When Sr2CaBr6 (R-3) is calculated with DD-r²SCANH with spin-orbit coupling, the calculated bandgap is 7.14 eV.
We ran HSE on InKPt2S6 (C2/m) and found that its calculated bandgap is 2.66 eV.
When Be3MgN8Si4 (P2_1) is calculated with r²SCAN, the calculated bandgap is 5.91 eV.
Experiment gives BiCoO3 (P4mm) a band gap of 1.7 eV (tetragonal perovskite, powder, soft X-ray emission and absorption). We ran r²SCAN+U on tetragonal perovskite BiCoO3 and found that its calculated bandgap is 2.12 eV.
We ran r²SCAN on Li2MgHfO4 (I-4m2) and found that its calculated bandgap is 4.15 eV.
When LiOsBrF5 (P4/n) is calculated with r²SCAN, the calculated bandgap is 1.57 eV.
We ran HSE on Cu3TaTe4 (P-43m) and found that its calculated bandgap is 1.86 eV.
When As2LiLuZn (P3m1) is calculated with r²SCAN+rVV10, the calculated bandgap is 0.67 eV.